PBE+D3(BJ) gives WMo₃S₅Se₃ [Pm] a V/N of 18 Å³ per atom.
r²SCAN predicts that Ti₂WCu₃ [P3m1] (under an applied pressure of 15 GPa) has a V/N of 13 Å³ per atom.
Experiment gives unstrained HgTe (F-43m) a volume of 33.50 Å³/atom (diffraction). GGA-PBE gives cinnabar mercury telluride (-1% isotropic strain within the (0001) plane) a V/N of 34 Å³ per atom.
r²SCAN gives PbSi₇C₈ [P3m1] (under an applied pressure of 10 GPa) a V/N of 11 Å³ per atom.
LDA gives InGa₂Al₂As₅ [Cm] a V/N of 24 Å³ per atom.
SevenNet-0 (machine-learned potential) gives AuLi₂AsTe₄ [P4̄2m] (-2.4% isotropic strain within the (110) plane) a V/N of 31 Å³ per atom.
r²SCAN predicts that CaMgGe [F-43m] (-3% biaxial strain in the (111) plane) has a V/N of 25 Å³ per atom.
LDA gives PbSnSeTe [R3m] a V/N of 29 Å³ per atom.
Measurements on Pb2BiVO6 (Pc) find a volume of 16.36 Å³/atom (diffraction). MACE-MPA-0 (machine-learned potential) predicts that Pb₂BiVO₆ [Pmm2] has a V/N of 17 Å³ per atom.
In the lab, Gd2CuO4 (I4/mmm) shows a volume of 12.75 Å³/atom (diffraction). PET-OMat-S (machine-learned potential) gives gadolinium cuprate [I4/mmm] a V/N of 13 Å³ per atom.
GGA-PBE gives Ge₃Si [R3m] a V/N of 23 Å³ per atom.
GGA-PBEsol gives Ba₂CaNb₃O₉ [Cmmm] a V/N of 13 Å³ per atom.
GGA-PBEsol gives Ni₈GeSi₇ [Pm] (under uniaxial strain of +1.5% in the [100] direction) a V/N of 12 Å³ per atom.
GFN1-xTB (tight binding) gives SnSi₅C₆ [Cm] (-1% isotropic strain within the (001) plane) a V/N of 11 Å³ per atom.
PBE+U predicts that Rb3NiCrO4 [Cmcm] has a V/N of 20 Å³ per atom.
GGA-PBEsol gives MgZn7S6Se2 [P3m1] a V/N of 20 Å³ per atom.
GGA-PBEsol predicts that HfWCN [P3m1] has a V/N of 11 Å³ per atom.
GGA-PBE predicts that Ru₂GeSi [P2₁] (under uniaxial strain of +0.75% in the [010] direction) has a V/N of 14 Å³ per atom.
PET-OMAD-S (machine-learned potential) gives In₂AsSb [P4̄m2] (+1% isotropic strain within the (001) plane) a V/N of 32 Å³ per atom.
As measured, Tl2As2SnS6 (P-3) has a volume of 25.17 Å³/atom (diffraction). LDA gives Tl2As2SnS6 [P-3] a V/N of 24 Å³ per atom.
LDA gives CuAl₃ [Pm3̄m] a V/N of 14 Å³ per atom.
PBE+D3(BJ) gives Tl₂SbBi [P4/mmm] a V/N of 30 Å³ per atom.
GGA-PBE predicts that ScVSi₂ [Pmc2₁] has a V/N of 15 Å³ per atom.
GGA-PBEsol gives Ti₂CuNiAl₈ [P4/mmm] a V/N of 18 Å³ per atom.